Calculated properties

When Au substituting for Cd (next to 1 S and 3 Te) in Cd3Zn5S2Te6 in Cm (1 in 6) is calculated with r2SCAN+rVV10, the calculated widest DOS gap near the Fermi level E_F is 0.476 eV and the calculated HOMO-LUMO energy gap ΔE_HL is 0.000 eV.
When Mg5ZnO6 (magnesium zinc oxide) in R32 is calculated with DFT-PBEsol, the calculated widest DOS gap near the Fermi level E_F is 2.681 eV and the calculated HOMO-LUMO energy gap ΔE_HL is 2.681 eV.
In experiments on Al0.40Ga0.60As (alloy, F-43m), the band gap is 1.92 eV (film, 296 K, band-edge photoluminescence peak energy, composition by AES). When Ge substituting for Ga (site 2 of 2) in Ga3Al2As5 in I-4m2 (1 in 9) is calculated with hybrid DFT (HSE06), the calculated widest DOS gap near the Fermi level E_F is 1.446 eV and the calculated HOMO-LUMO energy gap ΔE_HL is 0.000 eV.
As measured, Al0.40In0.60N (alloy, P63mc) has an optical gap of 2.3 eV (film, 298 K, apparent gap, high residual carrier concentration, optical transmittance). We ran DFT (LDA) on a neutral In monovacancy (site 2 of 2) in In3Al2N5 (indium aluminum nitride) in Imm2 (supercell of 30 atoms) (remark: doubtful) and found that its calculated widest DOS gap near the Fermi level E_F is 0.381 eV.
We ran DD-r2SCANH on YWN3 (yttrium tungsten nitride) in R3c and found that its calculated widest DOS gap near the Fermi level E_F is 2.409 eV and its calculated HOMO-LUMO energy gap ΔE_HL is 2.409 eV.
We ran HSE06+D3(BJ) on Se replacing Cl (site 2 of 3) in MoSCl3 in P-1 (sublattice concentration 1/24) and found that its calculated widest DOS gap near the Fermi level E_F is 1.679 eV, its calculated HOMO-LUMO energy gap ΔE_HL is 1.679 eV, its M_tot per cell is 7 μ_B and its largest single-site spin moment (m_max) is 0.907 μ_B.
We ran hybrid DFT (HSE06) on Na replacing Ca (site 3 of 3) in breyite (calcium metasilicate) (sublattice concentration 1/6) and found that its calculated widest DOS gap near the Fermi level E_F is 4.566 eV, its calculated HOMO-LUMO energy gap ΔE_HL is 1.826 eV, its M_tot per cell is 1 μ_B and its largest single-site spin moment (m_max) is 0.474 μ_B.
When a neutral Te vacancy (site 2 of 4) in Sn2Ge3SeTe4 in Cm (30-atom cell) is calculated with hybrid DFT (HSE06), the calculated widest DOS gap near the Fermi level E_F is 0.221 eV and the calculated HOMO-LUMO energy gap ΔE_HL is 0.221 eV.
We ran DFT-PBEsol on N substituting for O (next to 1 Zr) in SrLa2ZrO6 in R3 (16.7% N) and found that its calculated widest DOS gap near the Fermi level E_F is 3.071 eV and its calculated HOMO-LUMO energy gap ΔE_HL is 0.222 eV.
Experimentally, undoped V2O5 (orthorhombic layered (Pmmn)) has an optical gap of 2.3 eV (single crystal, 300 K, transmission EELS). When neutral He at an interstitial site in vanadium(V) oxide in Cc (supercell of 28 atoms) is calculated with r2SCAN+D3(BJ)-ATM (remark: doubtful: the cells may differ in a second way, such as a distortion that only some of them made, so their differences needn't come from the stated change), the calculated widest DOS gap near the Fermi level E_F is 1.839 eV and the calculated HOMO-LUMO energy gap ΔE_HL is 1.839 eV.
We ran mTASK on boron disulfide in P21/c and found that its calculated widest DOS gap near the Fermi level E_F is 3.558 eV and its calculated HOMO-LUMO energy gap ΔE_HL is 3.558 eV.
We ran r2SCAN+rVV10 on HgNO3I in Pnma and found that its calculated widest DOS gap near the Fermi level E_F is 2.762 eV and its calculated HOMO-LUMO energy gap ΔE_HL is 2.762 eV.
We ran DD-RSH-CAM on a neutral native Te interstitial in Cd3ZnSe2Te2 in Pmm2 (supercell of 32 atoms) and found that its calculated widest DOS gap near the Fermi level E_F is 1.542 eV and its calculated HOMO-LUMO energy gap ΔE_HL is 1.542 eV.
When Hf substituting for In in orthorhombic LaInO3 in Pnma (1 in 8) is calculated with r2SCAN+rVV10, the calculated widest DOS gap near the Fermi level E_F is 3.542 eV and the calculated HOMO-LUMO energy gap ΔE_HL is 0.000 eV.
Experiment gives undoped MgTe (F-43m) a band gap of 3.5 eV (quoted in the Experimental column of Table 1). When Si replacing Mg in B8 magnesium telluride (doped with 4.17% silicon) is calculated with GAM, the calculated widest DOS gap near the Fermi level E_F is 0.864 eV and the calculated HOMO-LUMO energy gap ΔE_HL is 0.864 eV.
When Al substituting for Zn (site 2 of 2) in BeZnTe2 in Cm (1 in 8) is calculated with DFT-PBEsol (remark: doubtful: it relaxed to a cell whose proportions differ from the given one's by over 8%), the calculated widest DOS gap near the Fermi level E_F is 1.619 eV and the calculated HOMO-LUMO energy gap ΔE_HL is 0.000 eV.
When fergusonite lutetium niobate in C2/c is calculated with B3PW91, the calculated widest DOS gap near the Fermi level E_F is 5.536 eV and the calculated HOMO-LUMO energy gap ΔE_HL is 5.536 eV.
We ran HISS on P replacing O (next to 1 Ge) in Bi2Ge3O9 in P63/m (sublattice concentration 1/18) (remark: doubtful) and found that its calculated widest DOS gap near the Fermi level E_F is 2.292 eV.
When As substituting for N (site 4 of 4) in Ga5Al2N7 in Imm2 (2.86% As) is calculated with GW (G₀W₀@r2SCAN), the calculated widest DOS gap near the Fermi level E_F is 2.948 eV and the calculated HOMO-LUMO energy gap ΔE_HL is 2.948 eV.
We ran r2SCAN+rVV10 on I replacing Se in Mo2SSeTe2 in P1 (sublattice concentration 1/6) and found that its calculated widest DOS gap near the Fermi level E_F is 0.642 eV and its calculated HOMO-LUMO energy gap ΔE_HL is 0.000 eV.
We ran hybrid DFT (HSE06) on a neutral Cd monovacancy (site 2 of 4) in Cd2ZnSSe2 in Pm (supercell of 48 atoms) (remark: doubtful: the k-mesh, or the interpolation on it, may be too coarse) and found that its calculated widest DOS gap near the Fermi level E_F is 1.331 eV, its M_tot per cell is 2 μ_B and its largest single-site spin moment (m_max) is 0.299 μ_B.
We ran hybrid DFT (HSE06) on Cd substituting for Sc (site 1 of 2) in MgSc2SnN4 in Pmm2 (1 in 8) (remark: doubtful: the moment doesn't fit the electron count, so bands are partly filled on this k-mesh) and found that its calculated widest DOS gap near the Fermi level E_F is 1.463 eV, its calculated HOMO-LUMO energy gap ΔE_HL is 0.000 eV, its M_tot per cell is 0.750 μ_B and its largest single-site spin moment (m_max) is 0.159 μ_B.
When Al replacing Zn in K2ZnGe2O6 in C2221 (sublattice concentration 1/4) is calculated with hybrid DFT (HSE06), the calculated widest DOS gap near the Fermi level E_F is 4.542 eV and the calculated HOMO-LUMO energy gap ΔE_HL is 0.000 eV.
When Rb substituting for Cs in Cs2CaCd2Te4 in P-1 (1 in 8) is calculated with HSE03+SOC, the calculated widest DOS gap near the Fermi level E_F is 1.915 eV and the calculated HOMO-LUMO energy gap ΔE_HL is 1.915 eV.